[DFT (r2SCAN)] RhVO4 [Cm]: density ρ = 5.94 g/cm³, E_compound − E_competing phases = 23 meV/atom, cohesive energy per atom = 5.41 eV atom⁻¹
[r²SCAN+U+rVV10] SrMn2O4 [P-1]: theoretical minimum direct energy gap = 1.93 eV
[DFT (r2SCAN)] β-K2AgF4 (remark: the magnetic order is undecided): maximum local magnetic moment = 0.57 μ_B, saturation magnetic polarisation Js = 0.09 T, energy change from FM to the most stable non-FM ordering = 0.0 meV per magnetic atom
[r²SCAN+U] KFe3O6 [P6322]: theoretical electronic band gap = 1.03 eV
[DFT (r2SCAN)] TiV3C4 [Pm-3m]: enthalpy of formation = -0.63 eV atom⁻¹
[PBEsol, quasi-harmonic to first order] ScZr3As4 [P4/mmm]: average linear thermal expansion coefficient at 300 K (PBEsol) = 9.6 ppm/K, mean linear CTE (300–1000 K, PBEsol) = 10.2 ppm/K, thermodynamic Gruneisen parameter γth from PBEsol at T = 300 K = 1.71
[r²SCAN+rVV10] NaSc2I6 [P312]: theoretical minimum direct energy gap = 0.84 eV
[hybrid DFT (HSE06)] LaWN3 [R3c]: theoretical electronic band gap = 1.99 eV; vs measured: band gap = 1.2 eV (powder)
[hybrid DFT (HSE06)] As2S [I212121]: theoretical electronic band gap = 0.69 eV
[DFT (PBE)] La3Sn7 [Cmmm]: theoretical electronic band gap = 0.00 eV
[DFT (r2SCAN)] Pr2S3F [P2/m]: density ρ = 5.10 g/cm³
[DD-r²SCANH with spin-orbit coupling] Rb2HfOF4 [P4/mmm]: theoretical electronic band gap = 9.35 eV
[r²SCAN+rVV10] DyB3O6 [R-3]: V/N = 11.1 Å^3/atom
[DFT (r2SCAN)] MgFeNi2Sb2 [I-42d]: maximum local magnetic moment = 3.30 μ_B, saturation magnetic polarisation Js = 0.45 T, absolute DOS spin polarization at EF = 100 %, energy change from FM to the most stable non-FM ordering = 64 meV per magnetic atom
[DFT (PBE)] NaMgBi [P4/nmm]: enthalpy of formation = -0.42 eV atom⁻¹
[r²SCAN+rVV10] Bi2CdS4 [Fd-3m]: density ρ = 5.87 g/cm³, E_compound − E_competing phases = 42 meV/atom, cohesive energy per atom = 3.18 eV atom⁻¹